{"compound": "HfSi4C5", "space_group": "Cm", "method": "PET-OMat-S (machine-learned potential)", "volume [Å³ per atom]": 12}
{"compound": "tetragonal SrAc₂S₂H₄", "space_group": "I4/mmm, no. 139", "method": "DFT-PBEsol", "formation energy [eV per atom]": -1.3}
{"compound": "CdTe", "space_group": "P42/mnm", "lab value": "CdTe (F-43m): volume = 34.01 Å³/atom (diffraction)", "method": "rev-vdW-DF2", "volume [Å³ per atom]": 38}
{"compound": "cubic Ba₂NiTeO₆", "space_group": "Fm3̄m, no. 225", "method": "DFT-PBEsol", "remark": "not the ground state", "computed band gap [eV]": 0.0}
{"compound": "orthorhombic intermetallic Y₂Rh₄AlGa₃", "space_group": "Amm2, no. 38", "method": "r²SCAN+rVV10", "volume [Å³ per atom]": 17}
{"compound": "rhombohedral NiYScSiO₆", "space_group": "R3, no. 146", "method": "DD-r²SCANH", "net magnetic moment [μB per atom]": 0.2}
{"compound": "trigonal intermetallic CaLaAuCu", "space_group": "P3m1, no. 156", "method": "vdW-DF-C09", "density of states within about 0.2 eV of the Fermi level [states/eV per atom]": 0.921, "mean Fermi velocity [10⁵ m/s]": 2.761}
{"compound": "rhombohedral magnesium palladium arsenide Mg₂Pd₃As", "space_group": "R3̄m, no. 166", "method": "DFT-PBEsol", "bulk modulus [GPa]": 124}